Computed values

Q: What does HISS give for PbFe<sub>2</sub>HfO<sub>6</sub> (lead iron hafnium oxide) [Amm2, #38] (remark: not the ground state)?
A: The calculated widest band gap in the vicinity of the Fermi level is 2.844 eV, the calculated energy gap between occupied and unoccupied states is 2.844 eV and the largest atomic spin magnetic moment is 4.020 μB.

Q: What does HSE06 hybrid DFT give for HP2-S<sub>2</sub>Si?
A: The calculated widest band gap in the vicinity of the Fermi level is 3.889 eV and the calculated energy gap between occupied and unoccupied states is 3.889 eV.

Task: estimate the HSE06+D3(BJ) result for an I substitutional on S in ZrSn<sub>2</sub>S<sub>6</sub> (zirconium tin sulfide) [P-31m, #162] (1 of 18 replaced).
Answer: calculated widest band gap in the vicinity of the Fermi level 1.446 eV and calculated energy gap between occupied and unoccupied states 0.000 eV

Q: What does r2SCAN+SOC give for a Sr substitutional on Na in NaHf<sub>2</sub>N<sub>3</sub> (sodium hafnium nitride) [P-3m1, #164] (1 of 4 replaced)?
A: The calculated widest band gap in the vicinity of the Fermi level is 1.676 eV and the calculated energy gap between occupied and unoccupied states is 0.000 eV.

Q: What does TM give for BGaNP [Pmc2<sub>1</sub>, #26]?
A: The calculated widest band gap in the vicinity of the Fermi level is 0.497 eV and the calculated energy gap between occupied and unoccupied states is 0.497 eV.

Q: What does HSE06 hybrid DFT give for I<sub>6</sub>MnSbTl [P312, #149]?
A: The calculated widest band gap in the vicinity of the Fermi level is 2.694 eV, the calculated energy gap between occupied and unoccupied states is 2.694 eV and the largest atomic spin magnetic moment is 4.698 μB.

Q: What does HSE06 hybrid DFT give for a Fe substitutional on Sc in YScO<sub>3</sub> (yttrium scandium oxide) [Pnma, #62] (x_Fe = 12.5%) (remark: doubtful: two programs disagree under PBEsol)?
A: The calculated widest band gap in the vicinity of the Fermi level is 3.862 eV, the calculated energy gap between occupied and unoccupied states is 3.862 eV, the net spin magnetization integrated over the cell is 5 μB and the largest atomic spin magnetic moment is 4.173 μB.
Experiment gives YScO3 (phase not stated) a band gap of 5.8 eV (film, co-sputtered on Ge).

Task: estimate the DD-r2SCANH result for Al<sub>5</sub>AsIn<sub>2</sub>Sb<sub>6</sub> [Imm2, #44].
Answer: calculated widest band gap in the vicinity of the Fermi level 1.307 eV and calculated energy gap between occupied and unoccupied states 1.307 eV

Task: estimate the HSE06 hybrid DFT result for the neutral O self-interstitial in SrGa<sub>2</sub>O<sub>4</sub> (strontium gallium oxide) [Ama2, #40] (cell size N<sub>atoms</sub> = 42).
Answer: calculated widest band gap in the vicinity of the Fermi level 2.570 eV, calculated energy gap between occupied and unoccupied states 2.570 eV, net spin magnetization integrated over the cell 2 μB and largest atomic spin magnetic moment 1.409 μB
Experiment gives undoped SrGa2O4 (phase not stated) an optical gap of 4.7 eV (optical absorption).

Task: estimate the evGW0@PBEsol result for Ta<sub>2</sub>SnO<sub>6</sub> (tantalum tin oxide) [C2/c, #15].
Answer: calculated widest band gap in the vicinity of the Fermi level 3.925 eV and calculated energy gap between occupied and unoccupied states 3.925 eV

Task: estimate the HSE06 hybrid DFT result for a P substitutional on Si (site 7 of 7) in Ge<sub>2</sub>Si<sub>7</sub>Sn<sub>3</sub> [P3m1, #156] (1 of 21 replaced).
Answer: calculated widest band gap in the vicinity of the Fermi level 0.507 eV and calculated energy gap between occupied and unoccupied states 0.000 eV

Q: What does HSE06 hybrid DFT give for an Au substitutional on Zn in MgHg<sub>2</sub>ZnS<sub>4</sub> (magnesium mercury zinc sulfide) [R3m, #160] (1 of 4 replaced)?
A: The calculated widest band gap in the vicinity of the Fermi level is 0.782 eV, the calculated energy gap between occupied and unoccupied states is 0.089 eV and the largest atomic spin magnetic moment is 0.302 μB.

Task: estimate the r2SCAN meta-GGA result for a Ge substitutional on Al in AlAsGa<sub>2</sub>Se<sub>3</sub> [Cm, #8] (1 of 6 replaced).
Answer: calculated widest band gap in the vicinity of the Fermi level 0.509 eV and calculated energy gap between occupied and unoccupied states 0.000 eV

Task: estimate the HSE06 hybrid DFT result for HgPo [P3121].
Answer: calculated widest band gap in the vicinity of the Fermi level 0.607 eV and calculated energy gap between occupied and unoccupied states 0.607 eV

Task: estimate the TPSSh result for a P substitutional on Sb in Y<sub>3</sub>Cu<sub>3</sub>Sb<sub>4</sub> (yttrium copper antimonide) [I-43d, #220] (1 of 16 replaced).
Answer: calculated widest band gap in the vicinity of the Fermi level 0.732 eV and calculated energy gap between occupied and unoccupied states 0.732 eV

Q: What does HSE06 hybrid DFT give for CsFeO<sub>8</sub>S<sub>2</sub> [P-3, #147] (remark: not the ground state; doubtful)?
A: The calculated widest band gap in the vicinity of the Fermi level is 3.706 eV.

Task: estimate the HSE06 hybrid DFT result for a neutral Li interstitial in Pb8S3SeTe4 [R-3m] (32-atom cell).
Answer: calculated widest band gap in the vicinity of the Fermi level 0.829 eV and calculated energy gap between occupied and unoccupied states 0.000 eV

Q: What does r2SCAN+D3(BJ)-ATM give for Bi substituting for Se (site 2 of 3) in SrPSe3 [P21/c] (1 in 24)?
A: The calculated widest band gap in the vicinity of the Fermi level is 1.132 eV and the calculated energy gap between occupied and unoccupied states is 0.458 eV.

Task: estimate the HSE06+D3(BJ) result for ZrSn2S5Se [Cm].
Answer: calculated widest band gap in the vicinity of the Fermi level 1.209 eV and calculated energy gap between occupied and unoccupied states 1.209 eV

Q: What does HSE06 hybrid DFT give for Mg substituting for Al (site 3 of 3) in InAl3P4 [Cm] (1 in 18)?
A: The calculated widest band gap in the vicinity of the Fermi level is 2.345 eV and the calculated energy gap between occupied and unoccupied states is 0.000 eV.

Q: What does HISS give for Ge₆SSeTe₄ [No. 1]?
A: The calculated widest band gap in the vicinity of the Fermi level is 0.786 eV and the calculated energy gap between occupied and unoccupied states is 0.786 eV.

Q: What does DD-r2SCANH give for a neutral Rb vacancy defect (next to 4 S and 2 Se) in Rb<sub>3</sub>S<sub>2</sub>Se<sub>2</sub>Ta [Fmm2, #42] (cell size N<sub>atoms</sub> = 32) (remark: doubtful: the run may have ended in a false, metastable or unconverged electronic or spin state)?
A: The calculated widest band gap in the vicinity of the Fermi level is 3.564 eV and the calculated energy gap between occupied and unoccupied states is 0.000 eV.

Task: estimate the vdW-DF-cx result for a K substitutional on Rb in RbNaTa<sub>2</sub>O<sub>6</sub> (rubidium sodium tantalum oxide) [P4/mmm, #123] (1 of 4 replaced).
Answer: calculated widest band gap in the vicinity of the Fermi level 2.167 eV and calculated energy gap between occupied and unoccupied states 2.167 eV

Task: estimate the HSE06 hybrid DFT result for neutral antisite Cd on the S sublattice (next to 1 Be) in BeCd<sub>3</sub>S<sub>2</sub>Te<sub>2</sub> [R3m, #160] (cell size N<sub>atoms</sub> = 32).
Answer: calculated widest band gap in the vicinity of the Fermi level 0.405 eV and calculated energy gap between occupied and unoccupied states 0.000 eV

Task: estimate the LAK result for a neutral Pb vacancy defect (site 3 of 3) in Pb<sub>3</sub>Se<sub>4</sub>Sn<sub>2</sub>Te [Cm, #8] (cell size N<sub>atoms</sub> = 30).
Answer: calculated widest band gap in the vicinity of the Fermi level 0.795 eV and calculated energy gap between occupied and unoccupied states 0.000 eV

Q: What does HSE06 hybrid DFT give for double perovskite Ba<sub>2</sub>O<sub>6</sub>SbY?
A: The calculated widest band gap in the vicinity of the Fermi level is 5.833 eV and the calculated energy gap between occupied and unoccupied states is 5.833 eV.

Q: What does r2SCAN50 give for a F substitutional on O (site 4 of 5) in Li<sub>2</sub>UMo<sub>2</sub>O<sub>10</sub> (lithium uranium molybdenum oxide) [P-1, #2] (x_F = 5%) (remark: doubtful)?
A: The calculated widest band gap in the vicinity of the Fermi level is 4.628 eV.

Task: estimate the HSE06 hybrid DFT result for the neutral P self-interstitial in K<sub>2</sub>P<sub>3</sub> (potassium phosphide) [Fmmm, #69] (cell size N<sub>atoms</sub> = 30).
Answer: calculated widest band gap in the vicinity of the Fermi level 0.670 eV, calculated energy gap between occupied and unoccupied states 0.670 eV, net spin magnetization integrated over the cell 1 μB and largest atomic spin magnetic moment 0.135 μB

Task: estimate the HSE06 hybrid DFT result for a Sb substitutional on Mg in double perovskite Ba<sub>2</sub>MgMoO<sub>6</sub> (1 of 4 replaced).
Answer: calculated widest band gap in the vicinity of the Fermi level 1.955 eV, calculated energy gap between occupied and unoccupied states 1.292 eV, net spin magnetization integrated over the cell 3 μB and largest atomic spin magnetic moment 0.809 μB
In experiments on undoped Ba2MgMoO6 (Fm-3m), the band gap is 2.7 eV (powder, diffuse reflectance).

Task: estimate the r2SCAN0 result for HgSeTe<sub>2</sub>Zn<sub>2</sub> [P3m1, #156].
Answer: calculated widest band gap in the vicinity of the Fermi level 1.337 eV and calculated energy gap between occupied and unoccupied states 1.337 eV

Task: estimate the HSE06 hybrid DFT result for a Lu substitutional on Ba in tetragonal BaO<sub>3</sub>Ti [P4mm, #99] (1 of 8 replaced).
Answer: calculated widest band gap in the vicinity of the Fermi level 3.460 eV and calculated energy gap between occupied and unoccupied states 0.000 eV
In the lab, BaO3Ti (P4mm) shows a band gap of 3.3 eV (n-type).

Task: estimate the DFT-LDA result for a neutral Al vacancy defect (site 2 of 2) in Ga<sub>2</sub>Al<sub>3</sub>N<sub>5</sub> (gallium aluminum nitride) [C2/m, #12] (cell size N<sub>atoms</sub> = 40).
Answer: calculated widest band gap in the vicinity of the Fermi level 2.214 eV and calculated energy gap between occupied and unoccupied states 0.000 eV
Experiment gives Al0.6Ga0.4N (alloy, wurtzite, P63mc) a band gap of 4.72 eV (film, 295 K, optical transmission).